First-principles data

[WC] BaPdP in P-6m2, neutral P vacancy, 24-atom cell (remark: doubtful): density of states within about 0.4 eV of the Fermi level = 0.444 states/eV per atom
[DFT-r2SCAN] tetragonal NiZnAl4 intermetallic in I4_1/amd, (110) surface plane, 8.2 Å slab: surface energy = 1.4 J/m2
[DFT-r2SCAN] Al2B6P2Sb5As in Cm: density = 4.896 g/cm³, mean distance to the nearest neighbour = 2.165 Å, lattice constant a = 12.20 Å, lattice constant b = 7.316 Å, lattice constant c = 8.961 Å, β of the conventional cell = 132.9 °
[DFT-PBEsol] NiCuAl2 in Fm-3m, (110) surface, 10.3 Å film: work function = 4.7 eV
[DFT-PBEsol] monoclinic CdZn4SeTe4 in Cm, neutral tellurium-site vacancy (site 4 of 4), 30-site supercell, all Δμ = 0 relative to the elemental phases: formation energy = 3.1 eV
[DFT-HSE06] tetragonal zinc indium sulfide ZnIn2S4 in P-42m: volume = 24 Å³/atom [experiment: ZnIn2S4 (R3m): volume = 22.65 Å³/atom (diffraction)]
[DFT-HSE06] Ca2PbBr6 in P-31m, (10-10) surface, 12.6 Å film: electron affinity = 2.5 eV
[DFT (LDA)] orthorhombic zirconium platinum silicide ZrPtSi in Pnma, arsenic substitutional on silicon, 1 out of 8 (remark: doubtful: it includes the strain energy of another functional's geometry): substitution energy = 0.7 eV
[DFT-HSE06] hexagonal barium gold germanide Ba2Au6Ge3(10-10) slab in P-62m, 6.8 Å slab (remark: doubtful: it includes the strain energy of another functional's geometry): surface energy = 0.7 J/m2
[HSEsol] monoclinic Pt2SSe2Te in Pm, antimony substitutional on tellurium (site 2 of 2), 1 out of 4: density of states within about 0.4 eV of the Fermi level = 0.138 states/eV per atom
[DFT-r2SCAN] tetragonal Ti2NbMo5 intermetallic in I4/mmm, neutral molybdenum-on-niobium antisite, 32-site supercell: density of states within about 0.4 eV of the Fermi level = 0.957 states/eV per atom
[DFT-r2SCAN] tetragonal cesium cobalt selenide CsCo2Se2 in I4/mmm: density of states within about 0.4 eV of the Fermi level = 0.543 states/eV per atom, spin polarisation near the Fermi level = -57.94 %, largest spin moment on one atom = 2.240 μB [experiment: ordered moment = 0.772 μB (single crystal, for Co, 10 K, single-crystal neutron diffraction)]
[PET-OMat-S (machine-learned potential)] Ba5Au2Bi in Fmmm, Rb substituting for Ba (14-fold site), 1 in 20: substitution energy = 0.5 eV
[DFT (LDA)] CaBiO2Cl in P21/m, (010) surface, 6.1 Å film (remark: doubtful: it includes the strain energy of another functional's geometry): surface energy = 0.7 J/m2
[DFT-PBEsol] NbCuIn2 in P4/mmm, Mo substituting for Nb, 1 in 8: density of states within about 0.4 eV of the Fermi level = 0.411 states/eV per atom
[MGGAC] tetragonal PtPd6Ag intermetallic in P4/mmm, neutral platinum-on-palladium antisite (next to 2 Ag, 8 Pd and 2 Pt), 32-site supercell: density of states within about 0.4 eV of the Fermi level = 1.380 states/eV per atom
[HSEsol] hexagonal TaRu3 intermetallic in P6_3/mmc: calculated band gap = 0.0 eV
[HSE12s] HfZr3VN5 in I4mm, (110) surface, 9.0 Å film (remark: not the ground state): calculated band gap = 0.0 eV
[r²SCAN+SOC] orthorhombic Sr2MgGa3Al4 intermetallic in C222, barium substitutional on strontium, 1 out of 6: density of states within about 0.4 eV of the Fermi level = 0.242 states/eV per atom
[DFT-r2SCAN] tetragonal Sc2NiGa intermetallic in P4/mmm: density of states within about 0.4 eV of the Fermi level = 0.580 states/eV per atom
[DFT-r2SCAN] triclinic osmium aluminum indium oxide Os2AlInO8 in P-1: density of states within about 0.4 eV of the Fermi level = 0.288 states/eV per atom, spin polarisation near the Fermi level = -3.55 %, largest spin moment on one atom = 1.722 μB, energy of mixing from OsAlO4 and OsInO4 in the P21/c structure = 11.86 meV/atom
[DFT-HSE06] triclinic BaMg11Zn intermetallic in P-1, neutral zinc-on-magnesium antisite (next to 2 Ba, 9 Mg and 1 Zn), 26-site supercell: density of states within about 0.4 eV of the Fermi level = 0.390 states/eV per atom
[DFT-PBEsol] monoclinic lanthanum yttrium copper oxide La2YCu3O6 in C2/m (remark: without LO-TO splitting): highest zone-center phonon = 681 cm-1
[DFT-HSE06] triclinic Ga8P5As3 in P1, antimony substitutional on arsenic (site 3 of 3), 1 out of 6 (remark: doubtful: it includes the strain energy of another functional's geometry): substitution energy = 0.8 eV
[DFT-HSE06] trigonal In6N3PAs2 in P3m1, magnesium substitutional on indium (site 1 of 6), 1 out of 18: density of states within about 0.4 eV of the Fermi level = 0.119 states/eV per atom
[DFT-r2SCAN] tetragonal CaMg2Cu2 intermetallic in I4/mmm, neutral copper interstitial, 25-site supercell: density of states within about 0.4 eV of the Fermi level = 0.440 states/eV per atom
[DFT-PBEsol] rhombohedral lithium lead fluoride Li2PbF6 in R3, manganese substitutional on lithium (site 1 of 2), 1 out of 8: substitution energy = 0.8 eV
[r²SCAN+SOC] BaSr2Ca3 in P4/mmm: density of states within about 0.4 eV of the Fermi level = 1.408 states/eV per atom
[r²SCAN+D3(BJ)+SOC] monoclinic Bi5SbS3Te6 in Cm, 2D sheet, 2-layer (remark: doubtful): work function = 4.9 eV
[BEEF-vdW] monoclinic sodium magnesium zirconium selenide Na2MgZrSe4 in P2/m, neutral selenium-site vacancy (next to 2 Mg, 3 Na and 1 Zr), 32-site supercell: net spin moment of the cell = 0.001 μB, largest spin moment on one atom = 0.000 μB
[HLE17] hexagonal Ag2PdSn intermetallic in P-6m2, (11-20) surface plane, 7.5 Å slab (remark: doubtful): density of states within about 0.2 eV of the Fermi level = 0.443 states/eV per atom
[DFT-r2SCAN] Ba2InTe4 in P21/m (remark: doubtful: the k-points may have missed a band edge, or a crossing of bands): density of states within about 0.4 eV of the Fermi level = 0.027 states/eV per atom